Crystal; Space group; System; Theory; Remark; Highest-frequency Γ mode without LO–TO splitting [cm⁻¹]; measured
CaNi3ZnAl; P2/m; -1% uniaxial strain along [100]; DFT-r2SCAN; without LO-TO splitting; 370; -
Cs3TlF4; R3m; +2% biaxial strain in the (0001) plane, other dimensions held; PET-MAD-S 1.6 (machine-learned potential); without LO-TO splitting; 221; -
Na3Ba3P2Sb; P-62m; -; PET-OMat-S (machine-learned potential); without LO-TO splitting; 190; -
YCd2AsO6; R3; on the lattice of YCd2SbO6; DFT-PBEsol; without LO-TO splitting; 631; -
HfTiS2Se2; P3m1; -; r2SCAN+rVV10; without LO-TO splitting; 340; -
ordered GaTe0.125Se0.875; P3m1; -1.5% uniaxial strain along [11-20]; rVV10; without LO-TO splitting; 286; -
ZrCoNiSi2; I-4m2; +1% uniaxial strain along [001]; PET-OMat-S (machine-learned potential); without LO-TO splitting; 480; -
Au6Bi3Te2Se; Cm; -; DFT-PBEsol; without LO-TO splitting; 145; -
Ca2CuO3; Immm; +1% uniaxial strain along [001]; DFT-r2SCAN; without LO-TO splitting; 672; unstrained Ca2CuO3 (Immm): highest zone-centre phonon = 670 cm⁻¹ (powder, FTIR transmission)
AlB2-type ScB2; -; -1.5% uniaxial strain along [0001]; DFT-PBEsol; without LO-TO splitting; 772; -
K2SiH6; Fm-3m; -; DFT-HSE06; without LO-TO splitting; 1826; highest zone-centre phonon = 1739 cm⁻¹ (powder, Raman)
IrPdCuGa; F-43m; -; PET-MAD-S 1.6 (machine-learned potential); without LO-TO splitting; 219; -
Y2SiSe; P4/mmm; -; DFT-PBEsol; without LO-TO splitting; 286; -
PtZn2Ga; P4/mmm; -; DFT-PBEsol; without LO-TO splitting; 233; -
CsRbCaCl4; I4mm; -; AM05; without LO-TO splitting; 262; -
LiZnPO4; I-4; -; DFT-PBEsol; without LO-TO splitting; 996; -
InSnS3; P-31m; -; HSE06+D3(BJ); without LO-TO splitting; 367; -
HfO2; Pca21; -1% uniaxial strain along [010]; DFT-PBEsol; without LO-TO splitting; 744; unstrained HfO2 (P21/c): highest zone-centre phonon = 773 cm⁻¹ (Raman scattering)
RbBrF6; R-3m; -1.5% biaxial strain in the (10-10) plane; DFT-PBEsol; without LO-TO splitting; 557; unstrained RbBrF6 (R-3): highest zone-centre phonon = 564 cm⁻¹ (powder, Raman spectroscopy at room temperature)
Mo2RhPt; Pmmm; -; BEEF-vdW; without LO-TO splitting; 214; -
Sn2Be2SSe3; P3m1; -; PET-OMAD-S (machine-learned potential); without LO-TO splitting; 507; -
Rb2InGaH4; Amm2; on the lattice of K2InGaH4; DFT-r2SCAN; without LO-TO splitting; 1667; -
beta-NbNO; -; +0.5% biaxial strain in the (010) plane; DFT-r2SCAN; without LO-TO splitting; 807; -
hexagonal CdSe; -; -0.5% biaxial strain in the (10-10) plane; DFT-r2SCAN; without LO-TO splitting; 186; -
Ir5RhSi4; C2/m; +2.4% biaxial strain in the (001) plane; DFT-PBEsol; without LO-TO splitting; 448; -
Zr3ON; R-3; -; SevenNet-l3i5 (machine-learned potential); without LO-TO splitting; 539; -
MgLaGa2; P4/mmm; -; DFT-r2SCAN; without LO-TO splitting; 219; -
TaNi2Si2; I4/mmm; -; SG4; without LO-TO splitting; 567; -
Ga2PSb; R3m; +2.4% biaxial strain in the (0001) plane; BEEF-vdW; without LO-TO splitting; 332; -
Rb2SeBr4; I4/mmm; -; PET-OMat-S (machine-learned potential); without LO-TO splitting; 162; -
A15-type V3Ge; -; -1.5% uniaxial strain along [001]; rev-vdW-DF2; without LO-TO splitting; 287; -
Hg2Zn2S3Se; P3m1; -; PET-OMat-S (machine-learned potential); without LO-TO splitting; 313; -